## CsBe4P3 in P4/mmm, under uniaxial strain of -1% in the [100] direction
r2SCAN results
remark: doubtful
mean electronic relative permittivity: 7.354
long-wavelength refractive index (mean over directions): 2.712

## Zr2CO in Pmma
r2SCAN results
energy of formation: -1.90 eV/atom

## Al5P4Sb in R3m, biaxially strained by +1% in the (0001) plane, cell otherwise fixed
AM05 results
remark: doubtful: the gap is so narrow that the bands may be crossed or inverted
theoretical smallest direct gap: 0.756 eV

## NiMgGe in P4/nmm
SG4 results
volume: 15.4 Å³/atom
measured: NiMgGe (Pnma): volume = 15.25 Å³/atom (293 K, diffraction)

## Ti3Sn2S5Se5 in P3m1
rVV10 results
density of states within about 0.4 eV of the Fermi level: 0.338 states/eV per atom

## TiAl2 in P2/m
LDA results
density of states within about 0.2 eV of the Fermi level: 0.579 states/eV per atom

## YPd2Al3 in P6/mmm, +3% (10-10) biaxial strain
HSE06 results
remark: without LO-TO splitting
top optical phonon: 430 cm-1

## NbO-type tungsten mononitride, -1% (001) biaxial strain
rev-vdW-DF2 results
density of states within about 0.2 eV of the Fermi level: 0.278 states/eV per atom
energy relative to the unstrained cell: 6.671 meV/atom
mean in-plane stress, positive in tension: -9.598 GPa

## Ga4BP5 in R3m
GW (G₀W₀@HSE06) results
theoretical band gap: 1.74 eV

## ReGe in P213
PBEsol results
phonon-limited resistivity at 300 K: 78.1 μΩ cm

## MgHg3S3Se in R3m
r2SCAN50+SOC results
theoretical band gap: 2.61 eV

## barium nickelate (BaNiO3) in P63mc
r2SCAN results
remark: doubtful
mean electronic relative permittivity: 5.557
long-wavelength refractive index (mean over directions): 2.357